First-principles data

Co$_2$GeSi (space group P2$_1$), -1.6% (100) biaxial strain by PET-OMAD-S (machine-learned potential) => atomic volume 11.0 Å³ per atom
Bi$_4$Se$_3$Te$_3$ (space group C2) by PBE => theoretical minimum vertical band gap 0.593 eV
Cd$_4$S$_6$Si (space group Cc) by PET-OMat-S+D3(BJ) (machine-learned potential) => atomic volume 22.9 Å³ per atom [experimental value: volume = 22.78 Å³/atom (diffraction)]
CuSiN2 (space group Pna21), at 2.5 GPa by PBE => N(E) within ~0.4 eV of E$_F$ 0.616 states/eV per atom, electron spin polarization in an energy window around E$_F$ -30.65 %, largest on-site spin moment 0.419 μ_B
CdMg$_2$O$_4$Zn (space group P3m1) by PBE+U => atomic volume 13.3 Å³ per atom
GaInSb$_2$ (space group P3m1), -1% (0001) biaxial strain by SevenNet-0 (machine-learned potential) => strain energy per atom 1.163 meV per atom, average in-plane stress (tensile positive) -0.556 GPa
Al$_4$P$_3$Sb (space group P-43m) by PBE+D3(BJ) => Voigt–Reuss–Hill shear modulus 41.59 GPa, VRH Young's modulus 105.6 GPa, C$_{11}$ 114.0 GPa, C$_{12}$ 57.62 GPa, C$_{44}$ 54.01 GPa
NaSn3 (space group Pm-3m), -2.4% uniaxial strain along [001] by PBE (remark: doubtful) => average Fermi velocity 7.098 10⁵ m/s
BaSrZr2O6 (space group P4/mmm), -1.5% biaxial strain in the (001) plane by LDA => atomic volume 13.6 Å³ per atom
B$_2$F$_8$LiNa (space group Amm2), -1% (010) biaxial strain by PBEsol => atomic volume 11.2 Å³ per atom
yttrium orthoaluminate (space group R32), (0001) in-plane biaxial strain of +2%, no out-of-plane cell relaxation by PBE+D2 => theoretical minimum vertical band gap 3.933 eV
Cl$_4$MgZn (space group P-4m2) by rev-vdW-DF2 => atomic volume 24.9 Å³ per atom
Ni2AgCu3 (space group Pm), +2.4% biaxial strain in the (001) plane by EAM (force field) => atomic volume 13.0 Å³ per atom
Co$_3$Pt$_2$Si$_{10}$ (space group I4/mmm), -1.5% (100) biaxial strain by r2SCAN => atomic volume 13.5 Å³ per atom
AgAsO$_4$Pt$_2$ (space group Immm) by PBEsol => atomic volume 12.5 Å³ per atom
AlB$_2$P$_2$Sb (space group P3m1) by PBE => density 3.781 g/cm3, mean nearest-neighbour distance 2.065 Å, unit-cell parameter a 3.611 Å, unit cell dimension c 9.038 Å, average distance from the Sb site to its 3 nearest neighbors 2.247 Å